Calculated properties

| crystal | space group | experimental value | functional | formation energy [eV/atom] |
|---|---|---|---|---|
| MgCdSiS4 | I-4, No. 82 | - | r2SCAN | -1.0 |
| α-sodium tetrahydroborate | F-43m, No. 216 | NaBH4 (Fm-3m): formation enthalpy = -183.4 kJ/mol (powder, 298.15 K, calorimetry of hydrolysis in aqueous HCl) | PBE | -0.3 |